First-principles data

We ran N12 on a Sb dopant on a S site (SbS) in AgCuCdSiS4 in I-4 (1 of 16 replaced) (remark: doubtful) and found that its total magnetic moment per cell is 0.332 Bohr magnetons and its largest local magnetic moment (spin contribution) is 0.058 Bohr magnetons. When ilmenite-type SnTiO3 in R-3 is calculated with HISS, the calculated minimum direct energy gap is 2.654 eV. We ran HISS on a neutral missing C atom (VC) in Ti3Nb2CN4 in I4mm (supercell of 50 atoms) and found that its near-Fermi-level density of states (DOS, window half-width ≈ 0.4 eV) is 0.313 states/eV per atom. We ran r2SCAN on Hg3STe2(100) surface in Cmc21 (20.0-Å-thick slab) and found that its electron affinity χ is 4.80 eV. When a Sc dopant on a Zr site (ScZr) in HfZrTi2Si8 in Pmm2 (1 of 4 replaced) is calculated with HSE06, the near-Fermi-level density of states (DOS, window half-width ≈ 0.4 eV) is 0.192 states/eV per atom. When powellite (CaMoO4) is calculated with HSE06, the calculated band gap is 5.05 eV. Measurements on it find a band gap of 3.79 eV (tetragonal scheelite, powder, UV-vis diffuse reflectance). We ran r2SCAN on Hf6AuAs2(10-10) surface in P-62m (6.4-Å-thick slab) and found that its WF is 3.95 eV. We ran MACE-MPA-0 (machine-learned potential) on a neutral Cr vacancy in HfWCr4 in F-43m (24-atom cell, from the pure elements) and found that its ΔEf is 2.42 eV. We ran HSE06 on VMnGaC in P-3m1 and found that its near-Fermi-level density of states (DOS, window half-width ≈ 0.4 eV) is 0.333 states/eV per atom, its spin polarisation near the Fermi level is -6.70 % and its largest local magnetic moment (spin contribution) is 2.973 Bohr magnetons. When CoPtCu3 in Cm is calculated with PET-OMat-S (machine-learned potential), the bulk modulus B0 is 169 GPa. When Pt substituting for Mo (10-fold site) in MoAl4 in Cm (1 in 6) is calculated with PBEsol, the energy of substitution is -0.84 eV. When V3B2 in P4/mbm is calculated with LDA (remark: doubtful: it includes the strain energy of another functional's geometry), the heat of formation is -0.76 eV atom⁻¹. Experimentally, V3B2 (P4/mbm) has a formation enthalpy of -303.76 kJ/mol (298 K). When a (110) slab of Co2ZnSi (thickness: approx. 11 Å, indexing: ordered cell, substitution: Ir for outermost Co) is calculated with r2SCAN-L, the WF is 4.82 eV. We ran HSE06 on InGaAl2O6 in R3m and found that its calculated max. energy gap near EF is 4.120 eV and its calculated energy gap between occupied and unoccupied states is 4.120 eV. We ran PBEsol on a (11-20) slab of YbZnSn (around 9 angstroms thick, outermost tin swapped out for indium) and found that its WF is 3.97 eV. We ran r2SCAN on PdNiSn4(101) surface in P4/mmm (11.0-Å-thick slab) and found that its mean nearest-neighbour distance is 2.678 Å, its film thickness (nucleus to nucleus) is 9.199 Å and its separation of the closest pair of atoms is 2.593 Å.